First-principles data

Mo2S3Te [P3m1], -3% equibiaxial strain in (0001) by GLLB-SC => CBM effective mass 0.55 mₑ
AlGaSnO5 [P2/m] by PBE => enthalpy of formation -2.12 eV/atom
Ni3C [R-3c] by PW91 => enthalpy of formation 0.03 eV/atom [observed: Ni3C (hexagonal, R-3c): formation enthalpy = 36 kJ/mol (298 K)]
Li8TiGeO8 [Amm2] by SevenNet-0 (machine-learned potential) => volume 10.1 Å3/atom
AlAsO4 [P3121] by LAK (remark: doubtful: it includes the strain energy of another functional's geometry) => enthalpy of formation -2.26 eV/atom [observed: formation enthalpy = -1431.1 kJ/mol (298.15 K)]
LaGa2N3 [P-3m1] by PBEsol => Hill-averaged shear modulus GH 37.70 GPa, E_Hill 104.9 GPa, elastic stiffness c11 223.6 GPa, elastic stiffness c12 127.9 GPa, elastic stiffness c13 106.1 GPa, elastic stiffness c33 344.1 GPa
Ti4AgCu3 [Amm2] by PBE => volume 15.1 Å3/atom
SnSSe, nanosheet by PBEsol => mean nearest-neighbor separation 2.664 Å, thickness t measured between outermost atomic centres 3.314 Å, unit cell dimension a 3.648 Å, average Sn-site bond length (6 nearest neighbors) 2.681 Å
CeS [Fm-3m] by r2SCAN (remark: doubtful) => DOS within ~0.2 eV of EF 1.828 states/eV per atom
KCuZrS3 [Cmcm] by LAK (remark: doubtful) => hole effective mass (harmonic mean over directions) 0.667 mₑ
MgGeAs2 [Pna21] by SevenNet-l3i5 (machine-learned potential) => incompressibility 55 GPa
YAlSe3 [R32] by PBE0@PBE => calculated energy band gap 2.67 eV
In2GaAlSe6 [R3] by PBE => ρ 5.517 g/cm³, mean nearest-neighbor separation 2.582 Å, unit cell dimension a 6.773 Å, cell length c 18.19 Å, average Se-site bond length (4 nearest neighbors) 2.716 Å
NaLiNb2O6 [R3], [0001]–[11-20] shear strain: +2.25% by PBEsol => calculated energy band gap 3.03 eV
ZrNbN2 [P4/mmm], -0.5% equibiaxial strain in (001) by PBEsol => volume 11.0 Å3/atom
Ta2TiMoS8 [Pmm2] by r2SCAN+D3(BJ) => DOS within ~0.4 eV of EF 0.535 states/eV per atom
Mg10GaAs [Amm2] by SevenNet-l3i5 (machine-learned potential) (remark: doubtful: it relaxed to a cell whose proportions differ from the given one's by over 8%) => lowest ω_opt(Γ) (< 0 if imaginary) 31.91 1/cm
3R-AgAlO2, under uniaxial strain of -3.6% in the [0001] direction, other dimensions fixed by PET-OMat-S (machine-learned potential) (remark: without LO-TO splitting) => highest phonon wavenumber at q = 0 (without LO–TO splitting) 730 1/cm [observed: unstrained AgAlO2 (3-layer polytype, R-3m): highest zone-centre phonon = 711 cm⁻¹ (powder, Raman)]
GaInO3 [R32] by HSE06@PBE => calculated minimum direct band gap 3.348 eV [observed: GaInO3 (β-Ga2O3 type, C2/m): band gap = 3.3 eV (approximate)]
Na2S [P4_2/mnm] by LDA+SOC (remark: doubtful) => hole effective mass (harmonic mean over directions) 0.943 mₑ
MnP-type NiSi, +1% equibiaxial strain in (001) by PBEsol => DOS within ~0.2 eV of EF 0.274 states/eV per atom
CuSnO2, nanosheet by LDA (remark: doubtful) => work function Φ 4.96 eV
Fe3SeO6 [R3] by r2SCAN => DOS within ~0.2 eV of EF 0.862 states/eV per atom, spin polarisation in the vicinity of the Fermi level -12.58 %, largest atomic spin magnetic moment 3.887 μ_B
ZrSi3C2Ge2 [Pm] by PET-OMat-S (machine-learned potential) => lowest ω_opt(Γ) (< 0 if imaginary) 59.28 1/cm
In2GaSb3 [Cmc2_1] by PBE => volume 34.2 Å3/atom
Ag2MnFeF7 [Imma] by r2SCAN => calculated E_CBM − E_VBM over the mesh k-points only (may exceed the true Eg, taken as 0 if below 0.1 eV) 0.33 eV
LaIr3B2 [P6/mmm] by PBEsol => volume 13.7 Å3/atom [observed: volume = 13.82 Å³/atom (diffraction)]
W3Ag [P2/m], -1% uniaxial strain along [010] by PBEsol => DOS within ~0.2 eV of EF 0.648 states/eV per atom
Pd2InAl3 [Fmm2] by optB88-vdW => DOS within ~0.2 eV of EF 0.407 states/eV per atom
MoTe2, sheet, +1.5% uniaxial strain in its plane, at right angles to a shortest lattice vector by LDA => work function Φ 4.70 eV
GaAl6P7 [Cm], -2% biaxial strain in the (010) plane by MACE-MPA-0+D3(BJ) (machine-learned potential) => volume 19.7 Å3/atom
HfZr [P-6m2], -1.5% equibiaxial strain in (0001) by PBEsol (remark: without LO-TO splitting) => highest phonon wavenumber at q = 0 (without LO–TO splitting) 139 1/cm